Simulation summary

1. hexagonal La₂P₂TeZn [P6̄m2, No. 187], +1.5% (0001) biaxial strain, out-of-plane dimension fixed: PBE0@PBE calculated minimum direct band gap 3.202 eV
2. double perovskite Ba₂CaO₆Te: DFT (PBEsol) cell volume per atom 14.8 Å3/atom
3. Y2AsPO8 [I-42d]: MACE-MPA-0 (machine-learned potential) (remark: without LO-TO splitting) top zone-centre optical mode 1076 cm^-1
4. tetragonal Nb₂Ru₅Ta₂Ti [P4/mmm, No. 123], -1.5% (001) biaxial strain: DFT (r2SCAN) cell volume per atom 15.3 Å3/atom
5. tetragonal CrN₃Zr₂ [I4/mmm, No. 139]: MACE-MPA-0 (machine-learned potential) bulk modulus K 232 GPa
6. tetragonal O₅WZr [I4mm, No. 107]: DFT (PBEsol) (remark: doubtful) electron band mass 0.40 m0
7. SnO [Pmn21]: vdW-DF cell volume per atom 22.1 Å3/atom; vs measured: SnO (P4/nmm): volume 18.13 Å³/atom (296 K, diffraction)
8. orthorhombic Ge₆Si₅Sn [Pmm2, No. 25], [010] axis strained by +1.5%, remaining dimensions unchanged: DFT (PBEsol) mean distance to the closest neighbouring atom 2.433 Å, shortest Ge nearest-neighbour distance 2.409 Å, maximum distance from Ge to its first-shell neighbors 2.630 Å
9. rhombohedral Al₃LaO₆ [R3, No. 146], in the InAl₃O₆ lattice: MACE-MPA-0 (machine-learned potential) bulk modulus K 238 GPa
10. tetragonal ordered Si₀.₅Ge₀.₅ [I4̄m2, No. 119]: DFT (PBEsol) (remark: without LO-TO splitting) top zone-centre optical mode 471 cm^-1; vs measured: Si0.5Ge0.5 (diamond-type random alloy, Fd-3m): highest zone-centre phonon 490 cm⁻¹ (film, 300 K, Raman scattering)
11. monoclinic NiPd₂PtSi₄ [Pm, No. 6], -0.75% (001) biaxial strain: DFT (PBE) cell volume per atom 14.4 Å3/atom
12. cubic AuGd [Pm3̄m, No. 221], at a pressure of 4 GPa: DFT (r2SCAN) total magnetic moment per atom 3.64 Bohr magnetons per atom
13. GaN, two-dimensional crystal: PBEsol+D3 EA 3.38 eV
14. orthorhombic CoCu [Pmmn, No. 59]: EAM (force field) Hill-averaged shear modulus GH 60.69 GPa, polycrystalline Young's modulus (Hill) 158.4 GPa, ν_VRH 0.305, speed of sound (longitudinal, polycrystalline) 4.939 km/s, transverse elastic wave velocity in the polycrystal 2.616 km/s, Debye characteristic temperature from elastic data 386.0 K
15. 8H-SZn, -2% (0001) biaxial strain: DFT (LDA) harmonic mean of the directional hole effective masses 0.424 m0, energy relative to the unstrained structure 8.093 meV per atom, average in-plane stress (σxx + σyy)/2 (tensile > 0) -3.503 GPa; vs measured: unstrained SZn (phase not stated): hole mass 0.58 m_e
16. hexagonal ordered W₀.₅Mo₀.₅Te₂ [P6̄m2, No. 187]: rev-vdW-DF2 ΔHf -0.12 eV atom⁻¹